MgNiIn4 intermetallic (space group Cmcm, orthorhombic) was studied in r2SCAN+rVV10, where its bulk modulus equals 67 GPa.

The (110) face of trirutile Cr2TeO6 was studied in r2SCAN+U, where its surface energy equals 1.35 J/m².

Within isotropic Eliashberg theory in r2SCAN, Nb2S (niobium sulfide) (space group P4/nmm, tetragonal) is found to have a superconducting temperature by isotropic Eliashberg theory of 8.0 K.

Within r²SCAN, Ba8PdAu4 intermetallic (space group R-3m, rhombohedral) is found to have a density of 5.68 g/cm³, an energy above competing phases of 21 meV/atom, a cohesive energy of 3.20 eV/atom and a states at Fermi level of 0.68 per eV per atom.

SnV2O6 (space group P-31m) was studied in harmonic phonons in HSE06 (with PBEsol+U's Born charges), where its mean phonon frequency by HSE06 equals 407 cm⁻¹, its zero-point energy by HSE06 equals 75.7 meV per atom, its lowest phonon among the waves that double the cell (negative if imaginary) by HSE06 equals 91 cm⁻¹, its top of the phonon spectrum by HSE06 equals 817 cm⁻¹, its root-mean-square displacement of O along one axis at 0 K by HSE06 equals 0.0512 Å and its mean force constant of O by HSE06 equals 237 N/m.

Ti6SiN4 (space group Cmcm, orthorhombic) was studied in r²SCAN, where its volume equals 11.1 Å³ per atom.

DyTiSbO6 (space group P312, trigonal) (temperature: 300, mass of: Ti, mass: 118.7) was studied in Boltzmann equation in the hybrid HSE06, with Ti's mass set to 118.7, where its share of the lattice thermal conductivity that is tunnelling between modes at 300 K by the Boltzmann equation in HSE06, with one element's mass changed equals 2.82 %, its share of the heat-carrying phonons' scattering that is by four-phonon collisions at 300 K by the Boltzmann equation in HSE06, with one element's mass changed equals 5.1 %, its free path beyond which half of the heat is carried at 300 K by the Boltzmann equation in HSE06, with one element's mass changed equals 44.5 nm, its lattice thermal conductivity along a at 300 K by the Boltzmann equation in HSE06, with one element's mass changed equals 8.15 W/(m K), its lattice thermal conductivity along b at 300 K by the Boltzmann equation in HSE06, with one element's mass changed equals 8.15 W/(m K) and its lattice thermal conductivity along c at 300 K by the Boltzmann equation in HSE06, with one element's mass changed equals 6.29 W/(m K).

Within r²SCAN, Cd3BeTe4 (space group P-43m) is found to have a lattice thermal conductivity in its best direction at 300 K by the Boltzmann equation in r2SCAN of 4.71 W/(m K).

TiV6Ge (titanium vanadium germanide) (space group Pm-3, cubic) was studied in r²SCAN, where its net moment equals 0.00 μB per atom.

TlSbP2Se6 (space group P21, monoclinic) was studied in r2SCAN+rVV10, where its density equals 5.29 g/cm³, its energy above competing phases equals -18 meV/atom and its cohesive energy equals 3.11 eV/atom.

barium triselenide (BaSe3) (space group P-421m, tetragonal) was studied in r²SCAN, where its calculated band gap equals 1.32 eV. Measurements on BaSe3 (P-421m) find a band gap of 1.6 eV (powder, optical absorption edge).

Within r²SCAN, Y2Pd5Au5 (space group C2/m) is found to have an energy of formation of -0.61 eV per atom.

Within r2SCAN with independent particles and HSE06's gap, chalcopyrite lithium selenoindate is found to have a spread of the onset of absorption between polarisations of 0.07 eV and an electronic permittivity by independent particles of 5.38.

Within HSE, delafossite YCuO2 (space group R-3m, rhombohedral) is found to have a calculated least direct gap of 4.02 eV and a calculated band gap with spin-orbit coupling of 3.90 eV. In experiments on YCuO2 (phase not stated), the optical gap is 3.5 eV.

MgHg2Te3 (magnesium mercury telluride) (space group Cc, monoclinic) was studied in r2SCAN+rVV10, where its bulk modulus equals 41 GPa.

Within r2SCAN, from the Fermi surface, Nb3Ni2Si (niobium nickel silicide) (space group Fd-3m, cubic) is found to have a mean plasma frequency of 1.64 eV.